Simulation summary

tetragonal HfO6SnSr2 (#124) / DFT-PBE / electron effective mass m* 0.44 m₀
orthorhombic Mg2O5Zn3 (#44), -1.5% (001) biaxial strain / DFT (LDA) (remark: doubtful) / harmonic average of the effective mass of holes over crystal directions 0.786 m₀
tetragonal strontium zirconium oxide, +0.8% uniaxial strain parallel to [001] / DFT-PBE / electron effective mass m* 0.70 m₀
monoclinic Al6N8SiZn (#6) / DFT-PBE / shortest bond length from Zn to its first coordination sphere 2.039 Å / maximum first-shell Zn–neighbour separation r_max 2.083 Å
orthorhombic CoW2 (#69) / optB86b-vdW / volume per atom 14.0 Å³ per atom
Zn2GeSiN4 (Pc), +1.5% biaxial strain in the (010) plane / PET-MAD-S 1.6 (machine-learned potential) / energy relative to the unstrained structure 5.820 meV/atom / mean in-plane stress σ∥ (positive = tensile) 5.737 GPa
tetragonal Ag2B (#136) / DFT-PBE / calculated energy gap 0.00 eV
orthorhombic Al3InSb4 (#38) / DFT-PBE (remark: without LO-TO splitting) / highest optical phonon frequency at Γ 315 cm⁻¹
monoclinic MoTaW2 (#10), +2% uniaxial strain parallel to [010] / DFT (r2SCAN) / volume per atom 16.3 Å³ per atom
cubic AlCo2Mo (#225) / DFT (LDA) (remark: without LO-TO splitting) / highest optical phonon frequency at Γ 336 cm⁻¹
hexagonal Ge2Ni3SiTa3 (#174) / DFT-PBEsol / volume per atom 13.7 Å³ per atom
orthorhombic Ge2NbSi2Ti (#22), +2% uniaxial strain parallel to [010] / DFT-PBE / volume per atom 15.7 Å³ per atom
MoNbSe3Te, nanosheet / DFT (LDA) / DOS near EF (about ±0.2 eV) 0.603 states/eV per atom
cubic lanthanum aluminum oxide (#221), (001) biaxial strain, ε∥ = +2.25%, ε⊥ = 0 / BLYP+D4 / lowest zone-center optical phonon frequency (negative if imaginary) 106.3 cm⁻¹
orthorhombic Ge3Si7 (#44) / GFN1-xTB (tight binding) (remark: doubtful: the gap is so narrow that the bands may be inverted) / electron effective mass m* 0.25 m₀
monoclinic Ag2In4LiNaS8 (#5) / CHGNet 0.3.0+D3(BJ) (machine-learned potential) / volume per atom 24.0 Å³ per atom
trigonal C6GeSi5 (#156), fixed SnSi5C6 cell / PET-OMAD-S+D3(BJ) (machine-learned potential) / bulk modulus B0 170 GPa
CLYC (cesium lithium yttrium chloride) / DFT-PBE (remark: without LO-TO splitting) / highest optical phonon frequency at Γ 267 cm⁻¹
cubic elemental iron (#225) / EAM (force field) / longitudinal sound velocity vl (polycrystalline) 4.235 km/s / polycrystalline shear wave velocity 1.922 km/s / Debye characteristic temperature from elastic data 282.2 K [measured: Fe (Im-3m): longitudinal speed of sound 5.9 km/s (isotropic material), transverse speed of sound 3.24 km/s (293 K); Fe (phase not stated): Debye temperature 472 K (from elastic constants, T to 0 K)]
orthorhombic germanium (#63) / DFT-PBE / volume per atom 26.1 Å³ per atom [measured: Ge (Fd-3m): volume 22.63 Å³/atom (diffraction)]
monoclinic nickel diphosphide (#15), +0.8% (100) biaxial strain / DFT-PBEsol / energy relative to the unstrained structure 2.345 meV/atom / mean in-plane stress σ∥ (positive = tensile) 3.340 GPa
rhombohedral GeSi (#166) / GFN1-xTB (tight binding) / volume per atom 23.0 Å³ per atom
tetragonal Ba3CrFO4 (#140) / PBE+U / ΔHf -2.95 eV per atom
cubic INaO6Pb2 (#225) / DFT-PBEsol (remark: doubtful) / harmonic average of the effective mass of holes over crystal directions 1.826 m₀
rhombohedral GeO4Zr (#166) / DFT-PBEsol / electron effective mass m* 0.46 m₀
Cd4SSe3 (P3m1) / GW (G0W0 from PBEsol) / calculated energy gap 1.22 eV
trigonal strontium disilicide (#164) / DFT-PBE / ΔHf -0.36 eV per atom [measured: SrSi2 (I41/amd): formation enthalpy -120.9 kJ/mol (298 K, Knudsen effusion mass spectrometry and weight loss)]
delafossite AlAuO2 (#166), at a pressure of 3 GPa / DFT-PBE / ΔV/V -2.081 %
zinc-blende ZnSe, -1.2% uniaxial strain parallel to [110] / DFT-PBE / harmonic average of the effective mass of holes over crystal directions 0.223 m₀ / energy relative to the unstrained structure 0.905 meV/atom / σ (uniaxial, tension positive) -0.908 GPa [measured: unstrained ZnSe (zincblende, F-43m): hole mass 0.6 m_e]
tetragonal Ca2NbO6Ti (#123), fixed Sr2TiNbO6 cell / DFT-PBEsol / mean nearest-neighbor separation 2.139 Å / average of the 12 shortest interatomic distances from the Ca site 2.800 Å
rhombohedral C2Ge2Si3Zr (#160) / LAK (remark: doubtful) / DOS near EF (about ±0.2 eV) 0.321 states/eV per atom
pyrolusite (manganese(IV) oxide), -1.5% (100) biaxial strain / r2SCAN+rVV10 / magnetic moment 0.00 μB/atom